Computed values

crystal; symmetry; theory; remark; bulk modulus [GPa]; experiment
zinc-blende GaP; F-43m; GFN1-xTB (tight binding); -; 68; bulk modulus 89 GPa (cubic)
rhombohedral ordered Ga0.8In0.2N; R-3m, rhombohedral; GGA-PBEsol; -; 218; -
rock-salt iron(II) oxide; -; GGA-PBEsol; -; 211; bulk modulus 153 GPa (wüstite, 298 K, isothermal, K' fixed at 4)
rhombohedral ordered AlP0.5As0.5; R3m, rhombohedral; GFN1-xTB (tight binding); -; 69; -
trigonal ordered In0.5Sc0.5N; P3m1, trigonal; SevenNet-0 (machine-learned potential); -; 135; -
tetragonal NiAu2Fe; P4/mmm, tetragonal; PET-OMat-S (machine-learned potential); not the ground state; 148; -
hexagonal silicon carbide; P-6m2, hexagonal; LDA; -; 207; SiC (β, F-43m): bulk modulus 220 GPa
trigonal ordered Zr0.5Ti0.5Se2; P-3m1, trigonal; PBE+D3(BJ); -; 39; -
orthorhombic InMo2Zr2Te8; Imm2, orthorhombic; MACE-MPA-0 (machine-learned potential); -; 42; -
hexagonal NiPdSi; P6_3/mmc, hexagonal; PET-OMat-S (machine-learned potential); -; 182; -
AlInGa2O6; P-3m1; GGA-PBE; -; 180; -
orthorhombic NiRuCo2; Cmmm, orthorhombic; MACE-MPA-0 (machine-learned potential); -; 222; -
α′-FeCo; -; MACE-MPA-0 (machine-learned potential); -; 212; bulk modulus 188 GPa (300 K)
Li2HgSiTe4; I-42m; GGA-PBEsol; -; 30; -
cubic Al2Hf; Fd-3m, cubic; GGA-PBE; -; 119; -
rock-salt germanium monosulfide; Fm-3m, cubic; PW91; -; 65; GeS (alpha-SnS type, Pnma): bulk modulus 40.7 GPa
rhombohedral Ni3Y2PCl; R3m, rhombohedral; MACE-MPA-0 (machine-learned potential); doubtful: it relaxed to a cell whose proportions differ from the given one's by over 8%; 74; -
trigonal InAlLaN3; P3m1, trigonal; GGA-PBEsol; -; 163; -
hexagonal Au2PtIr; P-6m2, hexagonal; MACE-MPA-0 (machine-learned potential); -; 194; -
trigonal Ga3As2Sb; P3m1, trigonal; SevenNet-l3i5 (machine-learned potential); -; 52; -
rhombohedral ordered PdGe0.25Si0.75; R3, rhombohedral; MACE-MPA-0 (machine-learned potential); -; 117; -
Y3AlN4; P3m1; PET-OMAD-S (machine-learned potential); -; 107; -
orthorhombic ZrSc2O5; Cmc2_1, orthorhombic; rigid-ion Morse (force field); -; 178; -
trigonal Zn5MgSTe5; P3m1, trigonal; GGA-PBEsol; -; 49; -
Co2NiAg; R3m; EAM (force field); -; 141; -
orthorhombic ZrTiGe; Cmcm, orthorhombic; r²SCAN; -; 129; -
tetragonal TiVCN; P4/mmm, tetragonal; LDA; -; 328; -
cubic ordered Mg0.75Zn0.25Se; P-43m, cubic; r²SCAN; -; 53; -
hexagonal molybdenum phosphide; -; PET-OMat-S (machine-learned potential); -; 209; bulk modulus 213 GPa (WC-type hexagonal, powder, 300 K, high-pressure synchrotron XRD)
TiO2; P3221; rigid-ion Morse (force field); -; 90; TiO2 (phase not stated): bulk modulus 208 GPa
rock-salt scandium nitride; Fm-3m, cubic; rev-vdW-DF2; -; 208; bulk modulus 221 GPa (powder, synchrotron XRD in a diamond anvil cell to 53.9 GPa)
SnHg2S3; Immm; PET-MAD-S 1.6 (machine-learned potential); -; 65; -